{"compound": "Pa3P4", "space_group": "I-43d", "method": "PBEsol, quasi-harmonic to first order", "DFT-PBEsol average linear TEC in the range 300–1000 K [ppm/K]": 8.2, "direction-averaged linear CTE at 300 K from PBEsol [ppm/K]": 7.3, "GGA-PBEsol mean Grüneisen coefficient at 300 K": 1.53, "αV BT (300 K, PBEsol) [MPa/K]": 3.06}
{"compound": "Ag2ZrBr6", "space_group": "R-3", "method": "r²SCAN+D4", "me* [m₀]": 1.66}
{"compound": "ZrDy2S4", "space_group": "Cmmm", "method": "PBEsol", "incompressibility [GPa]": 78}
{"compound": "TlSbF4", "space_group": "P21/m", "method": "HSE06", "atomic volume [Å³/atom]": 21.0, "experiment": "TlSbF4 (P21/c): volume = 18.04 Å³/atom (diffraction)"}
{"compound": "PdRuAs2S2", "space_group": "P21", "method": "r²SCAN+rVV10", "E_form [eV atom⁻¹]": -0.55}
{"compound": "HgBaO2", "space_group": "R-3m", "method": "r²SCAN+rVV10 with independent particles and HSE06's gap, at long wavelengths", "static birefringence Δn (IPA)": 0.287, "long-wavelength refractive index (IPA)": 1.90}
{"compound": "hexagonal Laves phase Ir3Mg2Si", "method": "PBEsol", "crystal density [g/cm^3]": 11.85, "density of states at the Fermi level [per eV per atom]": 0.65}
{"compound": "InLi5S2", "space_group": "P4/nmm", "method": "r²SCAN+rVV10", "crystal density [g/cm^3]": 2.66, "E_coh [eV atom⁻¹]": 3.27, "density of states at the Fermi level [per eV per atom]": 0.107}